At the DFT-PBE level, NaLiAs₂F₁₂ in R3̄m (under 3 GPa pressure) shows a lattice constant a of 5.373 Å, a lattice constant c of 27.36 Å, a density of 2.969 g/cm³, a mean distance to the nearest neighbour of 1.802 Å, a shortest distance from F to its first shell of neighbours of 1.759 Å and a longest distance from F to its first shell of neighbours of 1.762 Å. According to DFT-PBEsol, Cd₂InAl₃O₈ in Cm (+4.5% (001) biaxial strain) has a lattice constant a of 18.82 Å, a lattice constant b of 3.345 Å, a lattice constant c of 5.355 Å, a density of 5.469 g/cm³, a mean distance to the nearest neighbour of 1.965 Å and a shortest distance from In to its first shell of neighbours of 2.154 Å. According to DFT-PBE, indium monoantimonide in Pmmn (uniaxially strained by -0.75% along [100]) has a lattice constant a of 5.582 Å, a lattice constant b of 6.140 Å, a lattice constant c of 3.290 Å, a density of 6.968 g/cm³, a mean distance to the nearest neighbour of 3.070 Å and a shortest distance from Sb to its first shell of neighbours of 3.070 Å. In experiments on unstrained InSb (F-43m), the density is 5.775 g/cm³ (298 K). According to PBE+D3(BJ), Ba2CdSnH8 in P4mm has a lattice constant a of 4.142 Å, a lattice constant c of 10.16 Å, a density of 4.894 g/cm³, a mean distance to the nearest neighbour of 2.199 Å, a shortest distance from Ba to its first shell of neighbours of 2.549 Å and a longest distance from Ba to its first shell of neighbours of 2.968 Å. According to DFT-PBEsol, GeSi₅N₈ in Pm (-2% (001) biaxial strain) has a lattice constant a of 7.525 Å, a lattice constant b of 2.880 Å, a lattice constant c of 7.753 Å, a density of 3.672 g/cm³, a mean distance to the nearest neighbour of 1.730 Å and a shortest distance from Ge to its first shell of neighbours of 1.790 Å. At the PBE+D3(BJ) level, palladium disulfide in Pbca (-0.8% (001) biaxial strain) shows a lattice constant a of 5.466 Å, a lattice constant b of 5.531 Å, a lattice constant c of 7.229 Å, a density of 5.183 g/cm³, a mean distance to the nearest neighbour of 2.161 Å and a shortest distance from Pd to its first shell of neighbours of 2.324 Å. When PdS2 (Pbca) is measured, a = 5.46, b = 5.541, c = 7.531 Å (powder, on the paper's own axes). When unstrained PdS2 (Pbca) is measured, the density is 4.75 g/cm³. At the DFT-PBE level, copper(I) gallium oxide in P3m1 (under 4 GPa pressure) shows a lattice constant a of 3.187 Å, a lattice constant c of 5.469 Å, a density of 5.706 g/cm³, a mean distance to the nearest neighbour of 1.907 Å, a shortest distance from O to its first shell of neighbours of 1.825 Å and a longest distance from O to its first shell of neighbours of 2.018 Å. When CuGaO2 (R-3m) at ambient pressure is measured, the density is 6.034 g/cm³ (X-ray). According to PBE+U, RbFeAs₃O₉ in P6̄c2 has a lattice constant a of 7.191 Å and a lattice constant c of 10.43 Å.